Simulation summary

We ran MACE-MPA-0 (machine-learned potential) on Co2 Ni1 Si6 (Immm) and found that its volume is 13.1 Å³/atom. We ran PET-OMAD-S (machine-learned potential) on N3 Nb1 Ti2 (I4/mmm) and found that its volume is 9.7 Å³/atom. We ran MEAM (force field) on α′-FeCo and found that its volume is 11.7 Å³/atom. Experiment gives it a volume of 11.66 Å³/atom (diffraction). We ran DFT (PBEsol) on ordered W₀.₅Mo₀.₅Si₂ (Cmmm) and found that its volume is 13.3 Å³/atom. We ran DFT-LDA on Si-I and found that its volume is 19.6 Å³/atom. In the lab, it shows a volume of 20.02 Å³/atom (298 K, diffraction). We ran DFT (PBE) on delafossite CuInO2 (R-3m) and found that its volume is 14.1 Å³/atom. Experiment gives it a volume of 13.60 Å³/atom (diffraction). We ran DFT (PBEsol) on C1 N3 Nb1 Ti3 (Cm) and found that its volume is 9.8 Å³/atom. When ordered In₀.₂Ga₀.₄Al₀.₄P (Cm) is calculated with GFN1-xTB (tight binding), the volume is 22.5 Å³/atom.